First-principles data

Compound & Symmetry & observed & Functional & Remark & Spin moment of Cu [μB] \\
\hline
CuHgSe$_2$O$_6$ & P2$_1$/c, no. 14 & - & DFT-PBEsol & - & 0.58 \\
santarosaite (copper metaborate) & - & - & r2SCAN+D3 & - & 0.70 \\
LiCuVO4 & Imma & ordered moment 0.31 μB (orthorhombically distorted inverse spinel, single crystal, for Cu, elastic neutron diffraction) & DFT (LDA) & - & 0.53 \\
BaDy2CuO5 & Pnma & - & DFT-r2SCAN & 4f moments left out & 0.63 \\
CuSr$_2$O$_2$Cl$_2$ & I4/mmm, no. 139 & ordered moment 0.34 μB (for Cu, neutron diffraction) & DFT-PBEsol & - & 0.00 \\
Al$_2$CuO$_4$ & Fd-3m, no. 227 & - & DFT-r2SCAN & - & 0.68 \\
paramelaconite (Cu$_4$O$_3$) & - & ordered moment 0.46 μB (for Cu, on Cu²⁺, the only magnetic site, by neutron diffraction, on a natural single crystal) & rev-vdW-DF2 & - & 0.39 \\
CuAs$_2$O$_4$ & P4$_2$/mbc, no. 135 & - & vdW-DF2 & - & 0.61 \\